In the lab, NbRh (P4/mmm) shows a volume of 15.38 Å³/atom (diffraction). We ran WC on NbRh in P4/mmm and found that its volume is 15.4 Å³/atom. We ran PBEsol on AgCuNiSn in F-43m and found that its volume is 14.8 Å³/atom.